{"compound": "SrNiO3", "space_group": "R-3m", "method": "DFT (r2SCAN)", "E_f [eV per atom]": -1.85}
{"compound": "orthorhombic Rb-Ba-Cd-Bi compound Rb2BaCdBi2", "space_group": "Pmc21", "method": "hybrid DFT (HSE06)", "calculated lowest direct bandgap [eV]": 0.21}
{"compound": "hexagonal Na-Ba-Bi compound NaBaBi", "space_group": "P-62m", "method": "HSE06 with spin-orbit coupling", "calculated electronic band gap [eV]": 0.45}
{"compound": "trigonal PbB2O3F2", "space_group": "P31m", "method": "hybrid DFT (HSE06)", "total magnetic moment per atom [μB/atom]": 0.00}
{"compound": "cubic Cs2PbPdCl6 (cesium lead palladium chloride)", "space_group": "Fm-3m", "method": "r2SCAN+rVV10", "mean atomic volume [A^3/atom]": 29.7}
{"compound": "tetragonal AlPO4", "space_group": "I-4", "experiment": "AlPO4 (trigonal, P3121): density = 2.566 g/cm³ (293 K)", "method": "DFT (r2SCAN)", "theoretical density [g/cm³]": 2.20, "formation energy with respect to competing phases [meV atom⁻¹]": 7, "cohesive energy Ec [eV per atom]": 5.91}
{"compound": "orthorhombic K2Co2HCl5", "space_group": "Pmm2", "method": "r2SCAN+U+rVV10", "mean atomic volume [A^3/atom]": 20.5}
{"compound": "monoclinic LuYCl6 (lutetium yttrium chloride)", "space_group": "Cc", "method": "DD-r2SCANH with spin-orbit coupling", "calculated electronic band gap [eV]": 7.95}
{"compound": "tetragonal KRhIrSb2 (potassium rhodium iridium antimonide)", "space_group": "P4/nmm", "method": "DFT (r2SCAN)", "shear modulus G [GPa]": 25, "modulus of elasticity in tension [GPa]": 63}
{"compound": "VN2H2", "space_group": "P-3m1", "method": "DFT (r2SCAN)", "remark": "the magnetic order is undecided", "total magnetic moment per atom [μB/atom]": 0.20}
{"compound": "orthorhombic Mg-Ni-Bi compound MgNiBi2", "space_group": "Cmcm", "method": "a learned potential, on a structure that the potential relaxed and DFT didn't", "mean atomic volume of the structure optimised with a machine-learned potential and not with DFT [A^3/atom]": 22.74, "MLIP formation energy (MLIP-relaxed structure, no DFT relaxation) [eV per atom]": 0.010, "energy relative to competing phases from a machine-learning potential, on a geometry optimized with the potential but not with DFT [meV atom⁻¹]": 184}
{"compound": "cubic Gd-Mg compound GdMg2", "space_group": "Fd-3m", "method": "DFT (PBE)", "E_f [eV per atom]": -0.10}
{"compound": "Cr2TiO8", "space_group": "C2/m", "method": "r2SCAN+U", "calculated lowest direct bandgap [eV]": 1.92}
{"compound": "rhombohedral LiGaSe2 (lithium gallium selenide)", "space_group": "R32", "experiment": "LiGaSe2 (Pna21): band gap = 3.13 eV (295 K, optical transmittance)", "method": "DFT (PBE)", "calculated electronic band gap [eV]": 0.99}
{"compound": "Li4CoTiO6", "space_group": "P2/m", "system": "double counting: following, kelvin: 600", "method": "PBEsol+DMFT at 600 K", "magnetic-ion contribution to the states at the poorer edge of that gap [%]": 72}
{"compound": "monoclinic Na2H(OH)", "space_group": "P2/m", "method": "DFT (PBE)", "shear modulus G [GPa]": 6, "modulus of elasticity in tension [GPa]": 16}
{"compound": "Li2YScO4", "space_group": "P2/c", "method": "hybrid DFT (HSE06)", "calculated lowest direct bandgap [eV]": 6.05}
{"compound": "cubic YbMgSc4O8 (ytterbium magnesium scandium oxide)", "space_group": "F-43m", "method": "DFT (PBE)", "theoretical density [g/cm³]": 4.64, "formation energy with respect to competing phases [meV atom⁻¹]": 18, "cohesive energy Ec [eV per atom]": 6.49}
{"compound": "NdCrO4", "space_group": "I41/amd", "experiment": "volume = 14.22 Å³/atom (diffraction)", "method": "r2SCAN+U", "mean atomic volume [A^3/atom]": 14.3}
{"compound": "monoclinic Hf5Sn2S12 (hafnium tin sulfide)", "space_group": "C2/m", "method": "DFT (PBE)", "E_f [eV per atom]": -1.33}
{"compound": "trigonal SrAlGeH", "space_group": "P-3m1", "method": "r2SCANh", "calculated lowest direct bandgap [eV]": 1.21, "theoretical density [g/cm³]": 3.99, "formation energy with respect to competing phases [meV atom⁻¹]": 12}
{"compound": "tetragonal CsCd2TlP2 (cesium cadmium thallium phosphide)", "space_group": "P4/nmm", "method": "hybrid DFT (HSE06)", "calculated electronic band gap [eV]": 1.10}
{"compound": "Zr4TaGa2C3", "space_group": "R3m", "method": "DFT (PBE)", "E_f [eV per atom]": -0.74}
{"compound": "WSeS", "space_group": "Pnma", "method": "r2SCAN+rVV10", "total magnetic moment per atom [μB/atom]": 0.00}
{"compound": "orthorhombic Rh2Te (rhodium telluride)", "space_group": "Pnma", "method": "DFT (r2SCAN)", "E_f [eV per atom]": -0.18}
{"compound": "orthorhombic RbLi3BeO3 (rubidium lithium beryllium oxide)", "space_group": "Cmcm", "method": "G0W0 from r2SCAN", "calculated minimum direct gap minus fundamental gap from G0W0, excluding exciton binding [eV]": 0.09}
{"compound": "tetragonal LiCoMnF6 (lithium cobalt manganese fluoride)", "space_group": "P42nm", "system": "transition: Néel", "method": "r2SCAN+U fit to orders", "Curie–Weiss temperature ΘCW from exchange parameters fitted to magnetic orderings [K]": -49, "spin-wave bandwidth (total-energy mapping method) [meV]": 17, "spin-wave velocity (total-energy mapping) [km s⁻¹]": 3.6}
{"compound": "tetragonal Na4SiO4", "space_group": "I-4", "method": "hybrid DFT (HSE06)", "calculated electronic band gap [eV]": 3.72}
{"compound": "monoclinic ordered MnBr0.5Cl1.5", "space_group": "P21", "method": "r2SCAN+U", "mean atomic volume [A^3/atom]": 23.9}
{"compound": "ThMn2C2", "space_group": "P-3m1", "method": "DFT (r2SCAN)", "theoretical density [g/cm³]": 8.91, "cohesive energy Ec [eV per atom]": 5.70, "D(EF) [per eV per atom]": 0.363}
{"compound": "LaNi2Be3", "space_group": "P6/mmm", "method": "DFT (r2SCAN)", "maximum on-site magnetic moment [μ_B]": 0.04, "saturation magnetisation μ_0M_s [T]": 0.03, "magnitude of the spin polarization at the Fermi level [%]": 1, "magnetic energy difference ΔE = E_other − EFM (lowest-energy other order) [meV per magnetic atom]": 0.0}
{"compound": "orthorhombic Cs2PdAs2 (cesium palladium arsenide)", "space_group": "Cmcm", "method": "DFT (r2SCAN)", "mean atomic volume [A^3/atom]": 34.4}